Computed values

crystal	space group	case	functional	result	expt.
α-MoO₃	-	freestanding sheet, 1 layer	HSE06@PBE	calculated direct band gap 4.150 eV	MoO3 (orthorhombic alpha-MoO3, Pnma): smallest direct gap = 3.2 eV (nanostructure, diffuse reflectance spectroscopy)
AlGaO₃	Pm	-	rSCAN	calculated band gap Eg 3.5 eV	AlGaO3 (alloy, R-3c): band gap = 6.45 eV (film, XPS energy-loss onset)